According to r²SCAN, Mg2Mo3O8 in P63mc has a total magnetic moment per atom of 0.00 Bohr magnetons per atom.
At the r²SCAN level, Co2TiGa in Fm-3m shows a max. atomic moment of 1.17 μB, a saturation magnetisation μ_0M_s of 0.00 T, a magnitude of the spin polarization at the Fermi level of 0.00 % and a ferromagnetic stabilization energy relative to the lowest competing magnetic order of -41 meV per magnetic atom. In experiments on it, the saturation moment per atom is 0.188 μB (at 4.2 or 5 K).
At the r²SCANh level, NaAsS2 in P21/c shows an E_form of -0.72 eV per atom.
According to r²SCAN, the (100) facet of tetragonal MoNiO₆Sr₂ in I4/m, #87 has an IP of 5.60 eV.
At the HSE06 level, tetragonal Be₂N₂Sr in I4/mcm, #140 shows a computed smallest valence-to-conduction band separation at the same k-point of 3.19 eV, a computed band gap including spin-orbit coupling of 3.07 eV, a density of 3.77 g cm⁻³ and an energy relative to competing phases of -121 meV/atom.
According to HSE06, scheelite-type SrMoO4 in I41/a has an E_form of -2.57 eV per atom. Experimentally, SrMoO4 (I41/a) has a formation enthalpy of -1561.1 kJ/mol (298 K).
According to r²SCAN, orthorhombic Ir₃La₆Pd in Amm2, #38 has a V/N of 26.4 Å³ per atom.
According to r²SCAN, the (114) facet of tetragonal Mg₃PbTe₁₆Zn₁₂ in I-4m2, #119 has a surface energy γ of 0.27 J/m².
According to r²SCAN+rVV10, EuBiO2Br2 in P4mm has a density of 7.49 g cm⁻³, an energy relative to competing phases of 2 meV/atom, a cohesive energy of 4.29 eV per atom and a Fermi-level density of states of 0.43 per eV per atom.
According to r²SCAN+rVV10, the (118) facet of tetragonal BeS₅Zn₄ in I-4m2, #119 has a surface energy γ of 0.85 J/m².
According to r²SCAN+rVV10, hexagonal LaPdSb in P6₃/mmc, #194 has a density of 8.07 g cm⁻³, an energy relative to competing phases of -60 meV/atom, a cohesive energy of 5.09 eV per atom and a Fermi-level density of states of 0.18 per eV per atom.
According to r²SCAN, cubic AcO₃Ti in Pm-3m, #221 has a crystal elongation from the Wulff construction of 1, a degree of flatness of the equilibrium particle shape of 1, a weighted surface energy of the Wulff shape of 1.231 J/m² and a ΔEf (5 nm particle) of -3.380 eV per atom.
At the r²SCAN level, Ir2GaGe2 in P-3m1 shows an E_form of -0.25 eV per atom.
According to r²SCAN, the (100) surface of RhPSe in P213 has an IP of 5.18 eV.
According to r²SCAN, the (110) facet of tetragonal AlRe₂ in I4/mmm, #139 has a vacuum work function of 4.74 eV.
According to LDA, Ca4Ni3(CN)2C in C2/m has a G-modulus of 44 GPa and an elastic modulus (E) of 113 GPa.
At the HSE06+D3 level, rhombohedral SbScTe₃ in R3m, #160 shows a total magnetic moment per atom of 0.00 Bohr magnetons per atom.
According to r²SCAN, hexagonal CaCd₄Ho in P6/mmm, #191 (remark: 4f moments left out) has a total magnetic moment per atom of 0.00 Bohr magnetons per atom.
At the r²SCAN level, cubic Mo₂₄W₇Zn in Fm-3m, #225 shows a density of 12.12 g cm⁻³, an energy relative to competing phases of 22 meV/atom, a cohesive energy of 6.00 eV per atom and a Fermi-level density of states of 0.49 per eV per atom.
At the r²SCAN level, interstitial cobalt in rhombohedral Mg₃MoO₆ in R3, #146 shows an interstitial cobalt binding energy of -1.64 eV, a V(host + one Co atom) − V(host) of 8.5 Å3 and a change in total cell magnetisation on addition of one cobalt atom of 1 μB.
According to r²SCAN, tetragonal In₂S₄Zn in I-4, #82 has a V/N of 24.2 Å³ per atom. In experiments on In2S4Zn (R3m), the volume is 22.90 Å³/atom (diffraction).
According to GGA-PBEsol, hexagonal Ga₃LaPd₂ in P6/mmm, #191 has a bulk elastic modulus of 117 GPa.
At the r²SCAN level, orthorhombic GeMn₅Si₂ in Cmcm, #63 shows an E_form of -0.31 eV per atom.
At the r²SCAN level, Tm3Au3Sb4 in I-43d shows a density of 11.14 g cm⁻³ and an energy relative to competing phases of -31 meV/atom.
According to r²SCAN+U, monoclinic Al₇Cu₄LuO₁₆ in P2/m, #10 has a total magnetic moment per atom of 0.00 Bohr magnetons per atom.
According to r²SCAN, the (01-18) facet of rhombohedral Co₃Fe₃Si₂ in R3m, #160 has a H adsorption energy (r2SCAN) of -0.86 eV, a S adsorption energy (r2SCAN) of -2.58 eV and an E_ads(H) − E_ads(S) (r2SCAN) of 1.72 eV.
According to r²SCAN, a neutral O vacancy in Ti2TaO6 in P42/mnm (O-rich) has an E_form of 6.25 eV.
At the GGA-PBEsol level, orthorhombic BHf₃N₂ in Immm, #71 shows a computed electronic band gap of 0.00 eV.
At the r²SCAN level, MoSi in P4/nmm shows a density of 7.40 g cm⁻³, an energy relative to competing phases of 57 meV/atom, a cohesive energy of 5.52 eV per atom and a Fermi-level density of states of 0.30 per eV per atom.
According to r²SCAN+rVV10, the (110) facet of zinc-blende GeSn has a vacuum work function of 4.65 eV.
At the r²SCAN level, orthorhombic N₃Pr₂Si in Cmce, #64 shows a V/N of 14.6 Å³ per atom.
According to r²SCAN, cubic BIr₃Sc in Pm-3m, #221 has a V/N of 14.0 Å³ per atom. When it is measured, the volume is 12.79 Å³/atom (diffraction).